Computed values

Experiment gives GaN (P63mc) a volume of 11.52 Å³/atom (diffraction). With GGA-PBEsol, we obtain for wurtzite GaN a volume per atom of 11.4 Å³ per atom.
Calculations on the (001) surface plane of CN4Ti4V (Immm, #71) (14.9 Å thick layer) with GGA-PBEsol yield a calculated energy band gap of 0.00 eV.
Calculations on ordered In0.8Ga0.2P (Imm2, #44) with PET-OMat-S (machine-learned potential) yield a lowest Γ-point phonon frequency excluding acoustic modes (imaginary reported as negative) of 55.89 cm-1.
With SevenNet-l3i5 (machine-learned potential), we obtain for HfN3Ti2 (P-3m1, #164) a bulk modulus B of 264 GPa.
With GGA-PBE, we obtain for ordered W0.25Mo0.75N (P-6m2, #187) (remark: doubtful: it includes the strain energy of another functional's geometry) a formation energy per atom of -0.39 eV atom⁻¹.
Calculations on the (100) surface plane of CoH3Zr (Cmcm, #63) (5.3 Å thick layer) with GGA-PBE yield a workfunction of 3.63 eV.
With r²SCAN, we obtain for the (100) surface plane of In3Mg (I4/mmm, #139) (11.5 Å thick layer) a surface energy σ of 0.49 J m⁻².
With r²SCAN, we obtain for the (100) surface plane of ε-Au3In (4.7 Å thick layer) a DOS within ~0.2 eV of E_F of 0.342 states/eV per atom.
With GGA-PBEsol, we obtain for the (11-20) surface of Ge3Si (P3m1) (11.8 Å film, hydrogen-capped) an electron affinity of 3.53 eV.
With GGA-PBEsol, we obtain for GeO6Si2 (C2, #5) a density ρ of 3.170 g/cm³, a ⟨d_NN⟩ of 1.639 angstrom, a unit-cell edge length a of 8.664 angstrom, a lattice constant b of 4.933 angstrom, a lattice parameter c of 5.511 angstrom and a conventional unit-cell parameter β of 90.67 °.
Calculations on the (110) surface of Lu2Si2O7 (C2/m) (15.8 Å film) with revPBE (remark: doubtful: it includes the strain energy of another functional's geometry) yield a surface energy σ of 0.89 J m⁻².
With PW91, we obtain for the (001) surface of rock-salt HfN (Fm-3m) (11.3 Å film) (remark: doubtful: it includes the strain energy of another functional's geometry) a surface energy σ of 1.47 J m⁻².
Calculations on the (010) surface plane of HfN3TiZr (Imm2, #44) (4.5 Å thick layer) with LDA (remark: doubtful: it includes the strain energy of another functional's geometry) yield a surface energy σ of 1.97 J m⁻².
With GGA-PBE, we obtain for the (100) surface of WGeSi (I4mm) (8.2 Å film) a ⟨d_NN⟩ of 2.598 angstrom, a film thickness t from the outermost nuclear positions of 6.787 angstrom and a minimum distance between any two atoms of 2.521 angstrom.
With GGA-PBE, we obtain for the (001) surface plane of beta-NOTa (P21/c, #14) (10.3 Å thick layer) a surface energy σ of 1.56 J m⁻².
With LDA, we obtain for the (100) surface plane of NbSi6W2 (C2/m, #12) (11.9 Å thick layer) a workfunction of 5.04 eV.
With GGA-PBEsol, we obtain for the (001) surface of rock-salt HfC (Fm-3m) (11.6 Å film) a DOS within ~0.2 eV of E_F of 0.147 states/eV per atom.
Calculations on a sheet of BiSbSeTe2 (C2/m, #12) (1-layer-thick film) with HSE06@PBE yield an electron affinity of 4.14 eV.
With r²SCAN, we obtain for ordered Cd0.75Zn0.25Se0.25S0.25Te0.5 (Cm, #8) a volume per atom of 29.3 Å³ per atom.
Calculations on a sheet of VCrP2Se8 (C2) (1 layer) with LDA (remark: doubtful: it includes the strain energy of another functional's geometry) yield a formation energy per atom of -0.15 eV atom⁻¹.
Calculations on a sheet of SnSi3H (with F for the outermost H) with GGA-PBEsol yield an ionization potential of 6.63 eV.
Calculations on the (010) surface plane of Al2Bi3Ga (Imm2, #44) (13.5 Å thick layer) with revPBE yield an electron affinity of 3.73 eV.
With LDA, we obtain for the (100) surface of TiMoC (I-4m2) (8.5 Å film) a DOS within ~0.2 eV of E_F of 0.794 states/eV per atom.
With PW91, we obtain for Ba2CaMoO6 (Fm-3m) a calculated lowest direct bandgap of 2.122 eV.
With GGA-PBEsol, we obtain for PtSnY (F-43m, #216) a Poisson's ratio from the Hill-averaged bulk and shear moduli of 0.358, a v_L (polycrystal) of 3.959 km s⁻¹, a S-wave velocity of the polycrystalline material of 1.861 km s⁻¹ and an elastic-constant Debye temperature T_D of 217.4 K.
With LDA, we obtain for the (001) surface plane of rock-salt ClCs (Fm-3m, #225) (6.9 Å thick layer) an electron affinity of 1.36 eV.
Calculations on N substituting for O (next to 1 Al and 2 Ga) in GaAlO3 (Cm) (1 in 18) with GGA-PBE yield a net spin magnetic moment per cell of 1 Bohr magnetons and a maximum site-projected spin moment of 0.546 Bohr magnetons.
Calculations on ordered Ba0.5Sr0.5Hf0.5Ti0.5O3 (Pmm2, #25) with r²SCAN yield a bulk modulus B of 155 GPa.
Calculations on the (11-20) surface plane of InS2Ta (P-6m2, #187) (4.9 Å thick layer) with GGA-PBEsol yield a ⟨d_NN⟩ of 2.584 angstrom, a film thickness t from the outermost nuclear positions of 3.430 angstrom and a minimum distance between any two atoms of 2.340 angstrom.
With GGA-PBE, we obtain for AlGa2N2P (Cm, #8) a calculated energy of the lowest unoccupied state relative to the highest occupied state of 0.000 eV.
With GGA-PBE, we obtain for the (11-20) surface plane of AlInS4Zn (R3m, #160) (4.0 Å thick layer) an ionization potential of 5.90 eV.
With GGA-PBE, we obtain for a tellurium dopant on a selenium site (TeSe) (site 2 of 7) in Pt3SSe7Ti (Pm, #6) (1/14 substitution) a DOS within ~0.4 eV of E_F of 0.197 states/eV per atom.